{"compound": "triclinic MnWCr10", "space_group": "P-1", "method": "PET-OMat-S (machine-learned potential)", "wavenumber of the lowest-lying optical phonon at the Brillouin zone centre (negative if imaginary) [1/cm]": 145.6}
{"compound": "TiMoCo8Al2", "space_group": "P3m1", "method": "SevenNet-l3i5 (machine-learned potential)", "V/N [Å³ per atom]": 12.1}
{"compound": "akimotoite (MgSiO3)", "system": "(11-20) in-plane biaxial strain of -3%", "method": "hybrid DFT (HSE06)", "V/N [Å³ per atom]": 8.3, "lab value": "unstrained MgSiO3 (R-3): volume 8.75 Å³/atom (diffraction)"}
{"compound": "orthorhombic CaGa2Se2Te2", "space_group": "Cccm", "method": "hybrid DFT (HSE06)", "V/N [Å³ per atom]": 28.8}
{"compound": "orthorhombic HfZr3Mo2Si4", "space_group": "Amm2", "system": "(001) in-plane biaxial strain of +2%", "method": "HSE12", "V/N [Å³ per atom]": 17.3}
{"compound": "orthorhombic In5PAs3Sb", "space_group": "Imm2", "method": "DFT (r2SCAN)", "density [g/cc]": 5.414, "average nearest-neighbor distance ⟨d_NN⟩ [Å]": 2.649, "length of lattice vector a [Å]": 4.359, "b-axis lattice constant [Å]": 4.359, "c [Å]": 30.72, "average of the 4 shortest interatomic distances from the In site [Å]": 2.668}
{"compound": "orthorhombic Sn2NiF6", "space_group": "Cmce", "method": "PBE+U", "max. atomic spin moment m_s [Bohr magnetons]": 1.840}
{"compound": "tetragonal WO3", "space_group": "P-421m", "system": "under uniaxial strain of -0.8% in the [001] direction", "method": "SOGGA11", "V/N [Å³ per atom]": 14.4, "lab value": "unstrained WO3 (P21/c): volume 13.22 Å³/atom (diffraction)"}
{"compound": "rhombohedral In7GaP5Sb3", "space_group": "R3m", "method": "DFT (r2SCAN)", "V/N [Å³ per atom]": 28.4}
{"compound": "trigonal CoTi2Cu2", "space_group": "P-3m1", "method": "v2-sregTM", "total magnetic moment per atom [Bohr magnetons per atom]": 0.17}
{"compound": "nevskite (BiSe)", "space_group": "P-3m1", "system": "-0.75% uniaxial strain along [1-100]", "method": "rVV10", "strain energy [meV atom⁻¹]": 0.156, "applied uniaxial stress (σ > 0 for tension) [GPa]": -0.318}
{"compound": "monoclinic TaTiNbMo3", "space_group": "P2/m", "method": "DFT (PBEsol)", "V/N [Å³ per atom]": 16.1}
{"compound": "TaNi2B4", "space_group": "Immm", "method": "DFT (r2SCAN)", "enthalpy of formation [eV/atom]": -0.45}
{"compound": "monoclinic Na2YBiO4", "space_group": "P2/m", "method": "DFT (PBEsol)", "aggregate shear-wave velocity V_S [km s⁻¹]": 2.817, "Debye characteristic temperature from elastic data [K]": 383.8}
{"compound": "Zr3NbGa2C2", "space_group": "P-6m2", "method": "DFT (PBEsol)", "enthalpy of formation [eV/atom]": -0.76}
{"compound": "triclinic Li2InGaSe2Te2", "space_group": "P1", "method": "PET-OMAD-S (machine-learned potential)", "V/N [Å³ per atom]": 27.3}